r2SCAN meta-GGA gives CdLiKSe$_{2}$ (P3m1) an atomic volume of 26.3 Å³ per atom.
DFT (PBEsol) gives LuRb$_{3}$Br$_{5}$Cl (P1) an atomic volume of 37.7 Å³ per atom.
r2SCAN meta-GGA gives WCaBa$_{2}$O$_{6}$ (C2/m) (under uniaxial strain of -1% in the [001] direction) an atomic volume of 14.8 Å³ per atom. In experiments on unstrained WCaBa2O6 (I4/m), the volume is 14.81 Å³/atom (diffraction).
r2SCAN+D3(BJ) predicts that Bi3SbS4Br4 (P1) has an atomic volume of 27.9 Å³ per atom.
DFT-LDA predicts that Li2MgCd (Fm-3m) has an atomic volume of 16.8 Å³ per atom.
mBEEF gives La2CuSi (Pmm2) an atomic volume of 23.7 Å³ per atom.
r2SCAN0 predicts that Al$_{2}$InSc$_{2}$N$_{5}$ (R3m) has an atomic volume of 10.2 Å³ per atom.
rev-vdW-DF2 predicts that AlBN2 (Cm) (at 4.5 GPa) has an atomic volume of 8.9 Å³ per atom.